Simulation summary

crystal, space group, functional, average volume per atom [Å³/atom], experimental value
norsethite BaMgC2O6, "R-3c, rhombohedral", HSE06+D3, 12, BaMgC2O6 (R32): volume 12.21 Å³/atom (diffraction)
Tl2Sn2S5, C2/c, r2SCAN+rVV10, 26, volume 25.97 Å³/atom (diffraction)
RaAuAs, Cmcm, r2SCAN+rVV10, 31, -
D022 Al3Hf, "I4/mmm, tetragonal", DFT (PBE), 17, -